DFT results

- tetragonal cesium uranate (Cs2UO4) (I4/mmm), temperature: 300: Boltzmann equation in PET-OMat, on a structure that the potential relaxed and DFT didn't share of the lattice thermal conductivity that is tunnelling between modes at 300 K by the Boltzmann equation in a learned potential 5 %, share of the heat-carrying phonons' scattering that is by four-phonon collisions at 300 K by the Boltzmann equation in a learned potential 11 %, free path beyond which half of the heat is carried at 300 K by the Boltzmann equation in a learned potential 11.6 nm
- hexagonal YbCuSi (P63/mmc): r²SCAN volume 18.7 Å³ per atom [measured: volume 17.60 Å³/atom (diffraction)]